Computed values

PBEsol, with HSE06's band energies gives tetragonal Cu2GaAlSe4 in #82 (carriers: electrons) a μe (best axis, full e–ph matrix elements) of 1600 cm² V⁻¹ s⁻¹, an electron mobility perpendicular to the c axis in a tetragonal, trigonal or hexagonal crystal of 1600 cm² V⁻¹ s⁻¹, a μn (∥ c) of 1500 cm² V⁻¹ s⁻¹, an n-type weighted mobility μn(md*/m0)^(3/2) of 84 cm² V⁻¹ s⁻¹, an electron momentum scattering time of 130 fs and an absolute value of the Seebeck coefficient S at n = 10¹⁸ cm⁻³ (n-type, same model) of 220 μV/K.
GGA-PBEsol predicts that the tetragonal TaNbGeSi3 (110) surface in #99 has a surface formation energy of 2.16 J/m².
r²SCAN predicts that hexagonal BaSr2Hf6N9 in #194 has a spectral width of the transparent region above the lowest plasmon frequency of 0.00 eV, a width of the photon-energy range with indefinite permittivity of 0.00 eV, a C* (CIE L*C*h) of 34, a lightness L* of 34, a redness (a*) of 26 and a b* of -22.
the Boltzmann equation for a metal (on r²SCAN's electron-phonon coupling, with PBEsol's spin-orbit correction) predicts that orthorhombic Ac2MgCd3Al4 in #21 (spin-orbit: if heavy) has an intrinsic (phonon-limited) resistivity ρe-ph at T = 300 K (r²SCAN plus SOC correction, if any) of 16.42 μΩ-cm, a phonon-limited resistivity at 300 K along the most conductive direction (r2SCAN, with any spin-orbit correction) of 14.75 μΩ-cm, a r2SCAN electrical resistivity anisotropy ratio (max/min, including any SOC correction) of 1.32, an electron MFP at 300 K (r²SCAN, incl. SOC correction if any) of 14.9 nm, an electron Drude lifetime τD at T = 300 K from r2SCAN, with spin–orbit correction if any of 17.6 fs and a ρ(300 K) for 8 nm × 8 nm wire (r2SCAN, SOC-corrected where applicable) of 34.3 μΩ-cm.
a thermal average over PBEsol's bands (fitted to HSE06's, with spin-orbit coupling) predicts that cubic RbAu (rubidium auride) in #225 (carriers: holes) has a m*h,cond (HSE06 bands) of 0.748 m_e.
anisotropic Eliashberg theory in r²SCAN gives rhombohedral Ti4NbC3N2 in #160 (spin-orbit: if heavy) an anisotropic Eliashberg Tc with the r2SCAN functional (incl. SOC correction, if any) of 7.5 K.
r²SCAN gives tetragonal CaPt2AuB in #129 an unscreened plasma frequency ωp from the r²SCAN functional of 3.50 eV, a 300 K resistivity of 8-nm-wide square nanowires calculated with the r²SCAN functional of 31.9 μΩ-cm, a phonon contribution to the resistivity at 77 K (Ziman formula, r2SCAN meta-GGA) of 4.13 μΩ-cm, a Drude relaxation time at 300 K of 16.4 fs, a temperature coefficient of resistivity (TCR) due to electron-phonon scattering at 300 K, calculated with r2SCAN of 0.391 % per K and a resistivity anisotropy ρ_max/ρ_min (r2SCAN) of 2.11.
r²SCAN gives tetragonal MgRh3Al2 in #123 a modulus of elasticity in shear of 106 GPa and an E of 265 GPa.
r²SCAN predicts that rhombohedral KBa3Ce3PaAs8 in #166 has a volume per atom of 30.8 Å^3/atom.
anisotropic Eliashberg theory in r²SCAN predicts that Sc3Zr2Mo4C9 in R-3m (spin-orbit: if heavy) has an anisotropic Eliashberg Tc with the r2SCAN functional (incl. SOC correction, if any) of 29.0 K.
r²SCAN gives the tetragonal Mg2GaSbN4 (121) surface in #82 (remark: may be polar) a surface formation energy of 1.90 J/m².
DD-r²SCANH with spin-orbit coupling gives KCu3S2 in R-3m a theoretical band gap of 2.49 eV. In experiments on KCu3S2 (C2/m), the band gap is 1.46 eV (powder, UV-vis absorption).
r²SCAN gives the (110) surface of Cd2Ge3TeS5 in Cc a surface formation energy of 0.21 J/m².
r²SCAN gives orthorhombic Sr2Ga2O5 in #46 a formation energy per atom of -2.57 eV atom⁻¹.
HSE06 with spin-orbit coupling where it matters gives Zn(OH)2 in P212121 a CBM effective mass of 0.46 m_e.
r²SCAN predicts that cubic LiCa3O in #221 has a crystallographic density Dx of 1.96 g cm⁻³, a decomposition energy (negative if stable) of 122 meV per atom, a cohesive energy of the solid of 3.31 eV atom⁻¹ and a DOS(EF) of 0.27 per eV per atom.
r²SCAN gives rhombohedral InGa3Bi3As in #160 a modulus of elasticity in shear of 24 GPa and an E of 61 GPa.
r²SCAN predicts that cubic NiRhBe6 in #225 has a crystallographic density Dx of 4.96 g cm⁻³, a decomposition energy (negative if stable) of 89 meV per atom, a cohesive energy of the solid of 4.43 eV atom⁻¹ and a DOS(EF) of 0.31 per eV per atom.
vdW-DF3-opt2 gives rhombohedral CsRbCl in #160 a net spin moment of 0.00 μB/atom.
HSE predicts that LiLaCu2O4 in I4/mmm (remark: without spin-orbit coupling) has a HSE06 density-of-states hole mass mdh of 4.54 m_e, a valence band complexity factor Nv*K* from HSE06 of 17.8, a HSE06 hole effective mass along the lightest direction of 0.44 m_e, a smallest HSE06-calculated vertical energy distance from the hole band to the next band near the VB edge of 0.61 eV, an assured p-type complexity factor at the HSE06 level of 17.8 and an assured HSE06 hole DOS effective mass of 4.54 m_e.
r²SCAN gives LiCu in Pm-3m a crystallographic density Dx of 4.73 g cm⁻³, a decomposition energy (negative if stable) of 126 meV per atom, a cohesive energy of the solid of 2.64 eV atom⁻¹ and a DOS(EF) of 0.29 per eV per atom.
r²SCAN predicts that the (131) surface of YTa2N4 in Cmcm has a surface formation energy of 1.66 J/m².
r²SCAN gives tetragonal CuBe7Al in #109 a bulk modulus of 128 GPa.
GGA-PBEsol gives the tetragonal Y2BC2 (110) surface in #139 an E_vac − EF of 2.77 eV.
r²SCAN predicts that trigonal Tb5YN4 in #164 has a highest Γ-point phonon frequency without LO–TO splitting of 520 cm-1, a wavenumber of the softest optical phonon of 25 cm-1 and a ν(Y) for oscillation in unison with its own images of 166 cm-1.
Boltzmann equation in r²SCAN+U predicts that Cu3Ta7O19 in P21/m (temperature: 300) has a minimum over directions of the lattice thermal conductivity κl at 300 K from Boltzmann transport using r2SCAN with a Hubbard U correction of 1.46 W m-1 K-1, a mean phonon Γ/ω (r2SCAN+U, 300 K) of 5.5 % and an off-diagonal share of the phonon thermal conductivity at 300 K in an r2SCAN+U BTE calculation of 42.06 %.
r²SCANh gives cubic NaMg6GaO8 in #225 a theoretical band gap of 6.18 eV.
r²SCAN predicts that rhombohedral Nb3Bi2 in #166 has a volume per atom of 22.4 Å^3/atom.
r²SCAN gives the monoclinic HfSnO4 (021) surface in #13 a surface formation energy of 1.55 J/m².
r²SCAN+rVV10 gives the (01-13) surface of Sr3La3Bi2Se4 in P-3m1 an E_vac − EF of 2.51 eV.
HSE predicts that MgZnGe2As4 in P2221 has a theoretical Eg (direct) of 1.18 eV.
strained cells' stresses (r²SCAN) predicts that triclinic LiMoO2 in #2 (temperature: 900, bands: hse06, carriers: holes, doping: 19) has a longitudinal elastic constant supplied to AMSET of 304 GPa.